Simulation summary

## GaPdF₆ (P1̄)
DFT-PBEsol results
volume per atom: 12.4 Å³/atom

## IrCoRh₂Mn₂Si₂ (P4̄m2)
DFT-r2SCAN results
volume per atom: 12.7 Å³/atom

## SnPbO₃ (I4/mcm)
rSCAN results
volume per atom: 13.3 Å³/atom
experimental value: SnPbO3 (Fd-3m): volume = 15.39 Å³/atom (diffraction)

## AlCu₄WTi₂ (P2₁/m)
DFT-PBEsol results
volume per atom: 13.6 Å³/atom

## TiTa2Te4 (C2/m)
PET-OMat-S (machine-learned potential) results
volume per atom: 24.2 Å³/atom

## K2Sb2STeSe2 (P1)
DFT-r2SCAN results
volume per atom: 34.5 Å³/atom

## HfSc₂Mg (R3̄m)
r2SCAN+SOC results
volume per atom: 23.7 Å³/atom

## MoTi₄ (I4/m)
EAM (force field) results
volume per atom: 17.2 Å³/atom

## cubic antiperovskite Na₃TeH
DFT-r2SCAN results
volume per atom: 21.0 Å³/atom

## AsNbO₄ (P1̄)
r2SCAN+D3(BJ) results
volume per atom: 13.6 Å³/atom

## AlGaSrSe₄ (P4/nbm)
DFT-r2SCAN results
volume per atom: 27.1 Å³/atom

## ZnCd₃Te₄ (Pmc2₁)
bond-order (force field) results
volume per atom: 32.3 Å³/atom

## Cu₄LuY₃C₄ (I4̄2m)
DFT-PBEsol results
volume per atom: 15.2 Å³/atom

## NaAgZn2In2S6 (Pm)
PET-MAD-S 1.6 (machine-learned potential) results
volume per atom: 23.4 Å³/atom

## CrMg₂SrN₄ (Pmn2₁)
DFT-PBEsol results
volume per atom: 13.5 Å³/atom

## PbZrMg₂ (P4/mmm)
PET-MAD-S 1.6 (machine-learned potential) results
volume per atom: 22.4 Å³/atom